DFT results

With r²SCAN + spin-orbit coupling, we obtain for intermetallic CaFeAl₃ in Pm-3m a spin magnetisation of 0.12 T.

Measurements on Ni (Fm-3m) find a saturation magnetisation of 0.6 T (wrought). With r²SCAN + spin-orbit coupling, we obtain for γ-Ni a spin magnetisation of 0.79 T.

Calculations on Pd2MnIn in Fm-3m with r²SCAN + spin-orbit coupling yield a spin magnetisation of 0.81 T.

Calculations on intermetallic FeNi₃Zn in C2/m with r²SCAN + spin-orbit coupling yield a spin magnetisation of 0.96 T.

In the lab, Ni2MnIn (Fm-3m) shows a saturation moment per atom of 1.085 μB (low-temperature magnetization). With r²SCAN + spin-orbit coupling, we obtain for Ni2MnIn in Fm-3m a spin magnetisation of 1.04 T.

When Lu6Mn23 (Fm-3m) is measured, the saturation moment per atom is 0.317 μB. With r²SCAN + spin-orbit coupling, we obtain for intermetallic Lu₆Mn₂₃ in Fm-3m a spin magnetisation of 0.82 T.

Experimentally, MnCr2S4 (Fd-3m) has a saturation moment per atom of 0.171 μB (spinel, canted Yafet-Kittel spin structure). Calculations on spinel MnCr₂S₄ in Fd-3m with r²SCAN + spin-orbit coupling yield a spin magnetisation of 0.54 T.

Calculations on intermetallic Ni₂Pd in Fd-3m with r²SCAN + spin-orbit coupling yield a spin magnetisation of 0.53 T.

Calculations on the gold chromium selenide AuCr₄Se₈ in F-43m with r²SCAN + spin-orbit coupling yield a spin magnetisation of 0.42 T.

With r²SCAN + spin-orbit coupling, we obtain for intermetallic Ni₇Pt in Fm-3m a spin magnetisation of 0.71 T.

With r²SCAN + spin-orbit coupling, we obtain for intermetallic YTiFe₄ in F-43m a spin magnetisation of 0.89 T.

With r²SCAN + spin-orbit coupling, we obtain for Sr₂Cu₃O₄Cl₂ in I4/mmm a spin magnetisation of 0.06 T.

Calculations on intermetallic ScTaCo₄ in F-43m with r²SCAN + spin-orbit coupling yield a spin magnetisation of 0.63 T.

Calculations on Zr4Fe5Al in P4/mmm with r²SCAN + spin-orbit coupling yield a spin magnetisation of 0.19 T.

Calculations on TaCoNiZn in F-43m with r²SCAN + spin-orbit coupling yield a spin magnetisation of 0.44 T.

With r²SCAN + spin-orbit coupling, we obtain for TiCoPtGa in F-43m a spin magnetisation of 0.42 T.

Calculations on the manganese iron cobalt antimonide MnFeCoSb in F-43m with r²SCAN + spin-orbit coupling yield a spin magnetisation of 1.13 T.

As measured, CoPt3 (Pm-3m) has a saturation magnetisation of 0.377 T. Calculations on CoPt3 in Pm-3m with r²SCAN + spin-orbit coupling yield a spin magnetisation of 0.59 T.

With r²SCAN + spin-orbit coupling, we obtain for intermetallic V₂CrFe in Fm-3m a spin magnetisation of 0.13 T.

With r²SCAN + spin-orbit coupling, we obtain for the francium lithium gadolinium bromide Fr₂LiGdBr₆ in Fm-3m a spin magnetisation of 0.24 T.

Calculations on intermetallic CoCu in P3m1 with r²SCAN + spin-orbit coupling yield a spin magnetisation of 0.96 T.

Calculations on intermetallic Ti₃FeNi₂ in P4/mmm with r²SCAN + spin-orbit coupling yield a spin magnetisation of 0.11 T.

With r²SCAN + spin-orbit coupling, we obtain for the strontium tungsten fluoride SrWF₆ in R-3 (remark: may be wrong, to judge by measurements) a spin magnetisation of 0.17 T.

Calculations on VMn2Ir in Fm-3m with r²SCAN + spin-orbit coupling yield a spin magnetisation of 0.88 T.